{"compound": "cubic BaBiHgNa", "space_group": "F-43m, no. 216", "method": "vdW-DF-C09", "remark": "doubtful: it includes the strain energy of another functional's geometry", "formation energy [eV/atom]": -0.7}
{"compound": "ScRuCuSn", "space_group": "F-43m", "system": "on the lattice of ScCoCuSn", "method": "TASK", "density of states within about 0.2 eV of the Fermi level [states/eV per atom]": 0.574, "mean Fermi velocity [10⁵ m/s]": 4.962}
{"compound": "hexagonal C₂MoTa", "space_group": "P-6m2, no. 187", "method": "HSEsol", "volume [Å³/atom]": 11}
{"compound": "10H-zinc(II) sulfide", "method": "DFT-PBEsol", "hole mass (harmonic mean over directions) [m_e]": 0.389, "observed": "ZnS (wurtzite, P63mc): hole mass = 0.6 m_e"}
{"compound": "RbYIn2I6", "space_group": "R3", "method": "vdW-DF-cx", "remark": "doubtful", "mean electron effective mass [m_e]": 1.86}
{"compound": "tetragonal FrMnP", "space_group": "P4/nmm, no. 129", "method": "DFT-PBEsol", "formation energy [eV/atom]": -0.4}
{"compound": "AlN₃Ti₄ MAX phase", "system": "(10-10) in-plane biaxial strain of +1%", "method": "r2SCAN+D3(BJ)", "volume [Å³/atom]": 11, "observed": "unstrained AlN3Ti4 (P63/mmc): volume = 11.33 Å³/atom (diffraction)"}
{"compound": "rhombohedral Mg₃O₈V₂Zn", "space_group": "R-3m, no. 166", "system": "uniaxial [0001] strain of -2.4%", "method": "DFT-r2SCAN", "mean transverse strain [%]": 0.692}
{"compound": "BSe", "space_group": "R-3m", "method": "PBEsol+D3", "hole mass (harmonic mean over directions) [m_e]": 0.602}
{"compound": "TiNbSb", "space_group": "I4/mmm", "method": "vdW-DF3-opt1", "remark": "doubtful: it includes the strain energy of another functional's geometry", "formation energy [eV/atom]": -0.4}
{"compound": "orthorhombic AuCuIn₄Sr₂", "space_group": "Amm2, no. 38", "method": "MACE-MPA-0 (machine-learned potential)", "shear modulus (Hill average) [GPa]": 17.98, "Young's modulus (Hill average) [GPa]": 46.90, "Poisson's ratio (Hill average)": 0.304, "longitudinal speed of sound in a polycrystal [km/s]": 2.973, "transverse speed of sound in a polycrystal [km/s]": 1.578, "elastic Debye temperature [K]": 177.9}
{"compound": "monoclinic C₂H₆Zn", "space_group": "P2₁/c, no. 14", "system": "at p = 2 GPa", "method": "DFT (LDA)", "volume [Å³/atom]": 8}
{"compound": "cubic CuPd₂Sn", "space_group": "Fm-3m, no. 225", "method": "PBEsol+DMFT", "largest lasting moment of a d shell in the paramagnet [μB]": 0.000, "largest instantaneous moment of a d shell [μB]": 0.657, "mass enhancement of the quasiparticles": 1.013}
{"compound": "hexagonal As₂NiW", "space_group": "P6₃/mmc, no. 194", "method": "DFT-PBEsol", "density of states within about 0.2 eV of the Fermi level [states/eV per atom]": 0.322, "shear modulus (Hill average) [GPa]": 92.44, "Young's modulus (Hill average) [GPa]": 237.2, "elastic constant C11 [GPa]": 263.2, "elastic constant C12 [GPa]": 122.5, "elastic constant C13 [GPa]": 142.5}
{"compound": "monoclinic Sc₆Se₅", "space_group": "C2/m, no. 12", "method": "GAM", "density of states within about 0.4 eV of the Fermi level [states/eV per atom]": 0.838}
{"compound": "Eu2O2Se", "space_group": "P-3m1", "method": "MACE-MPA-0 (machine-learned potential)", "formation energy [eV/atom]": -2.6}
{"compound": "WIrCoCu", "space_group": "F-43m", "system": "at 6 GPa", "method": "r2SCAN-L", "density of states within about 0.2 eV of the Fermi level [states/eV per atom]": 0.491, "mean Fermi velocity [10⁵ m/s]": 3.099, "spin polarisation near the Fermi level [%]": 76.78, "largest spin moment on one atom [μB]": 1.088}
{"compound": "hexagonal Mo₂S₈TaTi", "space_group": "P-6m2, no. 187", "system": "uniaxial [1-100] strain of +0.8%", "method": "GFN1-xTB (tight binding)", "remark": "doubtful: it relaxed to a cell whose proportions differ from the given one's by over 8%", "volume [Å³/atom]": 18}
{"compound": "Li9NTe3", "space_group": "Pm-3m", "method": "DFT-HSE06", "calculated smallest direct gap [eV]": 2.686, "median energy of the optical transitions [eV]": 6.112}
{"compound": "TiVSn2S8", "space_group": "P2/m", "method": "DFT (LDA)", "net magnetic moment [μB/atom]": 0.1}
{"compound": "orthorhombic Al₃NiY", "space_group": "Pnma, no. 62", "system": "uniaxial [010] strain of -0.75%", "method": "DFT-PBEsol", "density of states within about 0.4 eV of the Fermi level [states/eV per atom]": 0.452, "energy relative to the unstrained cell [meV/atom]": 0.517, "uniaxial stress, positive in tension [GPa]": -1.230}
{"compound": "tetragonal InPd₅Zr₄", "space_group": "P4/mmm, no. 123", "system": "uniaxial [110] strain of -1%", "method": "r2SCAN+D3(BJ)", "volume [Å³/atom]": 18}
{"compound": "tetragonal CuLi₈", "space_group": "I4/mmm, no. 139", "system": "(100) in-plane biaxial strain of +1%", "method": "DFT-r2SCAN", "density [g/cm³]": 1.228, "mean distance to the nearest neighbour [Å]": 2.761, "shortest distance from Cu to its first shell of neighbours [Å]": 2.792}
{"compound": "orthorhombic AuCoFeV", "space_group": "Pmmm, no. 47", "method": "WC", "remark": "doubtful", "density of states within about 0.2 eV of the Fermi level [states/eV per atom]": 0.767, "mean Fermi velocity [10⁵ m/s]": 2.292, "spin polarisation near the Fermi level [%]": -86.87, "largest spin moment on one atom [μB]": 1.767}